Q: What does PBE+D3(BJ) give for trigonal Mo₂WNbSe₈ (P3m1, no. 156) (pressure: 2 GPa)?
A: The lattice constant a is 3.288 Å, the unit-cell edge length c is 24.80 Å, the mass per unit volume is 7.872 g cm⁻³, the average nearest-neighbor distance is 2.535 Å, the minimum first-shell distance around Se is 2.523 Å and the longest Se bond length in the first coordination shell is 2.563 Å.

Task: estimate the PBE+D3(BJ) result for MoSbBr (P-6m2) (at 2 GPa).
Answer: lattice constant a 3.215 Å, unit-cell edge length c 13.95 Å, mass per unit volume 7.915 g cm⁻³, average nearest-neighbor distance 2.706 Å, minimum first-shell distance around Mo 2.641 Å and longest Mo bond length in the first coordination shell 2.771 Å

Task: estimate the PBE result for Al7PAs6 (Imm2) (+0.5% biaxial strain in the (001) plane).
Answer: lattice constant a 4.055 Å, b 28.37 Å, unit-cell edge length c 5.671 Å, mass per unit volume 3.407 g cm⁻³, average nearest-neighbor distance 2.460 Å and minimum first-shell distance around As 2.478 Å

Task: estimate the rev-vdW-DF2 result for orthorhombic FeSe (Cmme, no. 67).
Answer: lattice constant a 5.086 Å, b 5.179 Å, unit-cell edge length c 5.569 Å, mass per unit volume 6.104 g cm⁻³, average nearest-neighbor distance 2.331 Å and minimum first-shell distance around Se 2.331 Å
As measured, FeSe (Cmme) has a = 5.309, b = 5.331, c = 5.487 Å (50 K, neutron powder diffraction, on the paper's own axes). As measured, FeSe (P4/nmm) has a density of 6.7 g/cm³ (300 K).

Q: What does r²SCAN give for orthorhombic Ti₉ZrGe₆ (Amm2, no. 38)?
A: The lattice constant a is 5.230 Å, the b is 13.35 Å, the unit-cell edge length c is 7.518 Å, the mass per unit volume is 6.063 g cm⁻³, the average nearest-neighbor distance is 2.598 Å and the minimum first-shell distance around Ge is 2.572 Å.

Task: estimate the PBE result for willemite-II Si₃N₄ (I4̄3d, no. 220) (pressure: 10 GPa).
Answer: lattice constant a 6.408 Å, mass per unit volume 3.541 g cm⁻³, average nearest-neighbor distance 1.735 Å, minimum first-shell distance around N 1.735 Å, longest N bond length in the first coordination shell 1.735 Å and volume strain εV -3.641 %
When Si3N4 (phase not stated) at ambient pressure is measured, the density is 3.187 g/cm³.

Q: What does r²SCAN give for orthorhombic Al₄AsSb₃ (Cmmm, no. 65) (pressure: 6 GPa)?
A: The lattice constant a is 6.778 Å, the b is 13.57 Å, the unit-cell edge length c is 3.358 Å, the mass per unit volume is 5.892 g cm⁻³, the average nearest-neighbor distance is 2.816 Å and the minimum first-shell distance around Al is 2.694 Å.

Task: estimate the PBEsol result for a sheet of GeBi2Te4.
Answer: lattice constant a 4.289 Å, average nearest-neighbor distance 3.002 Å and thickness between the outermost atoms 10.92 Å

Q: What does PBE give for orthorhombic NbTiO₄ (Pca2₁, no. 29) (ε_biax = -3.6% in the (100) plane)?
A: The lattice constant a is 9.821 Å, the b is 5.136 Å, the unit-cell edge length c is 5.423 Å, the mass per unit volume is 4.972 g cm⁻³, the average nearest-neighbor distance is 1.936 Å and the minimum first-shell distance around Ti is 1.910 Å.

Task: estimate the PBE+D3(BJ) result for trigonal WNbS₃Te (P3m1, no. 156) (ε_biax = -3% in the (0001) plane).
Answer: lattice constant a 3.132 Å, unit-cell edge length c 12.97 Å, mass per unit volume 7.546 g cm⁻³, average nearest-neighbor distance 2.493 Å, minimum first-shell distance around Te 2.894 Å and longest Te bond length in the first coordination shell 2.894 Å

Q: What does PBE give for Ti2Rh3Co3 (P-4m2) (+1% biaxial strain in the (001) plane)?
A: The lattice constant a is 3.755 Å, the unit-cell edge length c is 7.395 Å, the mass per unit volume is 9.255 g cm⁻³, the average nearest-neighbor distance is 2.605 Å, the minimum first-shell distance around Ti is 2.588 Å and the longest Ti bond length in the first coordination shell is 2.683 Å.

Q: What does r²SCAN+D3(BJ) give for monoclinic BiS₂ (C2/m, no. 12)?
A: The lattice constant a is 15.82 Å, the b is 4.018 Å, the unit-cell edge length c is 11.41 Å, the mass per unit volume is 6.306 g cm⁻³, the average nearest-neighbor distance is 2.432 Å and the lattice parameter β (conventional cell) is 127.5 deg.

Q: What does PBE give for MgZrOs2C4 (P4mm) (-2% biaxial strain in the (110) plane)?
A: The lattice constant a is 3.676 Å, the unit-cell edge length c is 7.150 Å, the mass per unit volume is 9.360 g cm⁻³, the average nearest-neighbor distance is 1.763 Å, the minimum first-shell distance around Mg is 2.097 Å and the longest Mg bond length in the first coordination shell is 2.097 Å.

Q: What does PBEsol give for monoclinic WSi₃O₈ (C2, no. 5)?
A: The lattice constant a is 7.877 Å, the b is 6.241 Å, the unit-cell edge length c is 7.960 Å, the mass per unit volume is 3.363 g cm⁻³, the average nearest-neighbor distance is 1.652 Å and the lattice parameter β (conventional cell) is 91.53 deg.

Task: estimate the PBEsol result for tetragonal VZnLa₂O₆ (P4/mmm, no. 123).
Answer: lattice constant a 3.846 Å, unit-cell edge length c 7.923 Å, mass per unit volume 6.944 g cm⁻³ and average nearest-neighbor distance 2.057 Å

Q: What does PBEsol give for orthorhombic Sn₂Fe₃Mo₃ (Amm2, no. 38)?
A: The lattice constant a is 4.465 Å, the b is 5.509 Å, the unit-cell edge length c is 9.865 Å, the mass per unit volume is 9.482 g cm⁻³, the average nearest-neighbor distance is 2.591 Å and the minimum first-shell distance around Sn is 2.722 Å.

Task: estimate the PBEsol result for tetragonal InSc₄Y₂N₇ (I4mm, no. 107).
Answer: lattice constant a 3.271 Å, unit-cell edge length c 32.38 Å, mass per unit volume 5.470 g cm⁻³, average nearest-neighbor distance 2.220 Å, minimum first-shell distance around Sc 2.138 Å and longest Sc bond length in the first coordination shell 2.447 Å

Task: estimate the PBEsol result for monoclinic CdMg₃O₄ (Cm, no. 8) (pressure: 4 GPa).
Answer: lattice constant a 10.63 Å, b 3.538 Å, unit-cell edge length c 10.68 Å, mass per unit volume 4.355 g cm⁻³, average nearest-neighbor distance 2.037 Å and minimum first-shell distance around Cd 2.125 Å

Task: estimate the PBE result for monoclinic LiPS₃ (C2/m, no. 12) (-1% [010] uniaxial strain).
Answer: lattice constant a 11.32 Å, b 7.097 Å, unit-cell edge length c 6.753 Å, mass per unit volume 2.035 g cm⁻³, average nearest-neighbor distance 2.146 Å and minimum first-shell distance around P 1.998 Å
When LiPS3 (C2/m) is measured, a = 11.116, b = 7.007, c = 6.525 Å (powder diffraction, on the paper's own axes).

Task: estimate the PBEsol result for trigonal InScYN₃ (P3m1, no. 156) (ε_biax = -2.4% in the (112̄0) plane).
Answer: lattice constant a 3.270 Å, unit-cell edge length c 7.743 Å, mass per unit volume 6.602 g cm⁻³, average nearest-neighbor distance 2.247 Å, minimum first-shell distance around In 2.261 Å and longest In bond length in the first coordination shell 2.350 Å

Q: What does PBE give for Co2Cu (I4/mcm) (at 12 GPa)?
A: The lattice constant a is 5.479 Å, the unit-cell edge length c is 4.465 Å, the mass per unit volume is 8.989 g cm⁻³, the average nearest-neighbor distance is 2.213 Å, the minimum first-shell distance around Co is 2.203 Å and the longest Co bond length in the first coordination shell is 2.387 Å.

Q: What does PBE+U give for monoclinic Sb₂Ti₂V₂O₁₁ (C2/m, no. 12)?
A: The lattice constant a is 14.89 Å, the b is 3.740 Å, the unit-cell edge length c is 10.29 Å and the lattice parameter β (conventional cell) is 133.3 deg.

Q: What does PBEsol give for tetragonal Ti₂La₃N₃O₄ (I4̄m2, no. 119)?
A: The lattice constant a is 3.902 Å, the unit-cell edge length c is 20.51 Å, the mass per unit volume is 6.577 g cm⁻³, the average nearest-neighbor distance is 2.130 Å, the minimum first-shell distance around N is 1.917 Å and the longest N bond length in the first coordination shell is 1.955 Å.

Q: What does r²SCAN+D3(BJ) give for triclinic H₁₂CuSnN₂O₆ (P1̄, no. 2)?
A: The lattice constant a is 4.778 Å, the b is 5.510 Å, the unit-cell edge length c is 6.601 Å, the mass per unit volume is 3.210 g cm⁻³ and the average nearest-neighbor distance is 1.093 Å.

Task: estimate the PBEsol result for LaRu3Si2 (P6/mmm) (-2.4% biaxial strain in the (0001) plane).
Answer: lattice constant a 5.490 Å, unit-cell edge length c 3.672 Å, mass per unit volume 8.631 g cm⁻³, average nearest-neighbor distance 2.550 Å, minimum first-shell distance around Ru 2.426 Å and longest Ru bond length in the first coordination shell 2.426 Å
Experiment gives unstrained LaRu3Si2 (P6/mmm) a = 5.676, c = 3.558 Å (powder XRD at room temperature).

Task: estimate the PBEsol result for trigonal SiGe (P3m1, no. 156).
Answer: lattice constant a 3.929 Å, unit-cell edge length c 9.627 Å, mass per unit volume 3.898 g cm⁻³, average nearest-neighbor distance 2.397 Å, minimum first-shell distance around Si 2.387 Å and longest Si bond length in the first coordination shell 2.415 Å

Task: estimate the PBE+D3(BJ) result for trigonal GaIn₃Se₃S (P3m1, no. 156).
Answer: lattice constant a 3.918 Å, unit-cell edge length c 16.40 Å, mass per unit volume 5.203 g cm⁻³, average nearest-neighbor distance 2.581 Å, minimum first-shell distance around Ga 2.527 Å and longest Ga bond length in the first coordination shell 2.617 Å

Task: estimate the PBEsol result for TiB (Pnma).
Answer: lattice constant a 6.061 Å, b 3.034 Å, unit-cell edge length c 4.529 Å, mass per unit volume 4.680 g cm⁻³, average nearest-neighbor distance 2.070 Å and minimum first-shell distance around Ti 2.335 Å
Measurements on it find a = 6.14, b = 3.06, c = 4.57 Å (polycrystal, Debye-Scherrer X-ray powder diffraction, on the paper's own axes) and a density of 4.5 g/cm³.

Q: What does PBEsol give for orthorhombic AlYO₃ (-1% [001] uniaxial strain)?
A: The lattice constant a is 5.345 Å, the b is 7.386 Å, the unit-cell edge length c is 5.111 Å, the mass per unit volume is 5.395 g cm⁻³, the average nearest-neighbor distance is 1.967 Å and the minimum first-shell distance around Y is 2.232 Å.
Experiment gives AlYO3 (Pnma) a = 5.329, b = 7.37, c = 5.178 Å (single crystal, single-crystal X-ray diffraction, on the paper's own axes). Experiment gives unstrained AlYO3 (orthorhombic perovskite, Pnma) a density of 5.35 g/cm³.

Q: What does PBEsol give for orthorhombic GaInAsSb (Pmm2, no. 25)?
A: The lattice constant a is 4.286 Å, the b is 4.330 Å, the unit-cell edge length c is 6.120 Å, the mass per unit volume is 5.573 g cm⁻³, the average nearest-neighbor distance is 2.582 Å and the minimum first-shell distance around In is 2.646 Å.

Task: estimate the PBE result for MgSnSb2 (Ima2).
Answer: lattice constant a 6.266 Å, b 8.376 Å, unit-cell edge length c 8.427 Å, mass per unit volume 5.805 g cm⁻³ and average nearest-neighbor distance 2.989 Å

Task: estimate the PBEsol result for rhombohedral AlTlSSe (R3m, no. 160).
Answer: lattice constant a 3.653 Å, unit-cell edge length c 22.59 Å, mass per unit volume 6.531 g cm⁻³, average nearest-neighbor distance 2.668 Å, minimum first-shell distance around Se 2.556 Å and longest Se bond length in the first coordination shell 2.556 Å